Within r2SCAN+rVV10, the (01-12) surface of Sc3AsTe2 in R-3m is found to have an electron work function of 3.76 eV. Rb₂Sb₄S₇ in P2₁/c, no. 14 was studied in HSE06, where its calculated energy band gap equals 1.90 eV. Within r2SCAN, a (021) slab of Hf₂Ni₇ in C2/m, no. 12 (no spin) is found to have a surface energy of 2.55 J/m². MgAgSb in I-4c2 was studied in r2SCAN, where its volume per atom equals 22.4 Å³ per atom. As measured, MgAgSb (I-4c2) has a volume of 22.27 Å³/atom (diffraction). β-tantalum oxynitride was studied in r2SCANh, where its volume per atom equals 10.6 Å³ per atom. Measurements on TaON (P21/c) find a volume of 10.66 Å³/atom (diffraction). CdZnSb2 in P212121 was studied in r2SCAN, where its incompressibility equals 48 GPa. Within r2SCAN, Ba₂ThO₄ in Pbam, no. 55 is found to have an elongation of the Wulff shape of 1.07, an equilibrium crystal shape (ECS) flatness of 1.075, a proportion of the equilibrium particle surface occupied by the dominant facet type of 33 %, an average surface energy γ_avg of the Wulff particle of 0.75 J/m², a formation energy of a 5-nanometer particle of -3.281 eV/atom and a Wulff shape sphericity Ψ of 0.93. La₂O(CN₂)₂ in C2/c, no. 15 was studied in r2SCAN+rVV10, where its hole polaron level above the VBM equals 1.07 eV and its self-trapping energy for holes equals 0.30 eV. A nickel interstitial defect in monoclinic cobalt monogermanide in C2/m, no. 12 was studied in r2SCAN (remark: with one Co atom pushed out of its site, with the framework broken), where its binding energy for single-Ni insertion equals -0.18 eV. LuTa₃O₉ in P2₁/m, no. 11 was studied in r2SCAN, where its calculated energy band gap equals 3.92 eV. The (11-21) surface of SmAuCd in P-62m was studied in r2SCAN, where its adsorption energy E_ads of O at the r2SCAN level equals -2.42 eV, its adsorption energy of OOH calculated with the r²SCAN functional equals 2.14 eV and its difference in adsorption energy (O minus OOH) at the r2SCAN level equals -4.56 eV. Within r2SCAN+rVV10, without spin-orbit coupling, at 300 K, YAg₃Te₃ in R3̄, no. 148 is found to have an electron density-of-states effective mass of 0.40 m0 and a hole DOS mass of 0.89 m0.